Simulation summary

rVV10 run on MoSSe (R3m, No. 160) finished: average volume per atom = 19.9 A^3/atom
PET-MAD-S 1.6 (machine-learned potential) run on Cd3Zn2TeSe4 (Cm, No. 8) finished: average volume per atom = 27.3 A^3/atom
LDA run on GaSnTe (R-3m, No. 166) finished: average volume per atom = 31.3 A^3/atom
HSE06 run on vacancy-ordered double perovskite Rb2ZrCl6 finished: average volume per atom = 30.9 A^3/atom [measured: volume = 29.29 Å³/atom (diffraction)]
vdW-DF3-opt2 run on Sc2CoSiGe (C2/m) finished: average volume per atom = 16.2 A^3/atom
r2SCAN run on ordered GaAs0.4Sb0.6 (I-4m2, No. 119) finished: average volume per atom = 26.3 A^3/atom
HISS run on TiCo2Al5 (P2/m, No. 10) finished: average volume per atom = 13.5 A^3/atom
rMS-RPBEl run on BaSbO3 (R-3) finished: average volume per atom = 15.7 A^3/atom
HSE06 run on Ga2Al8P4SbAs5 (C2, No. 5) finished: average volume per atom = 22.3 A^3/atom
HSEsol run on Mn3Ge (Pm-3n, No. 223) (remark: doubtful) finished: average volume per atom = 15.5 A^3/atom
r²SCAN+D3(BJ)-ATM run on ThCd2 (P6/mmm, No. 191) finished: average volume per atom = 25.1 A^3/atom
PBEsol run on CaLaPd4Ge2 (P-6m2, No. 187) finished: average volume per atom = 19.5 A^3/atom
r2SCAN run on YLu3S3O4 (Amm2, No. 38) finished: average volume per atom = 16.2 A^3/atom
EAM (force field) run on Co2Pd2Ni (R3m) finished: average volume per atom = 12.8 A^3/atom
PBEsol run on LaAuGa2 (C2/m, No. 12) finished: average volume per atom = 21.4 A^3/atom
r²SCAN+rVV10 run on Be3HgS4 (P-43m, No. 215) finished: average volume per atom = 16.9 A^3/atom
r2SCAN run on orthorhombic gersdorffite (NiAsS) finished: average volume per atom = 15.2 A^3/atom [measured: NiAsS (P213): volume = 15.28 Å³/atom (diffraction)]
HSE06 run on RbTlIn2Cl4 (P2/m) finished: average volume per atom = 34.8 A^3/atom
r2SCAN run on TaFeP (Pnma, No. 62) finished: average volume per atom = 12.5 A^3/atom
vdW-DF-cx run on AgP2F12 (P-1) finished: average volume per atom = 12.3 A^3/atom
PBEsol run on AlGa3PAs2Sb (P1, No. 1) finished: average volume per atom = 23.4 A^3/atom
PET-OMAD-S+D3(BJ) (machine-learned potential) run on AgAu3Sn2S4Te2 (P1, No. 1) finished: average volume per atom = 24.5 A^3/atom
MACE-MPA-0 (machine-learned potential) run on ordered Ga0.75Al0.25As (Amm2, No. 38) finished: average volume per atom = 23.6 A^3/atom
PBEsol run on HfTiIrAl8 (I4/mmm) finished: average volume per atom = 16.3 A^3/atom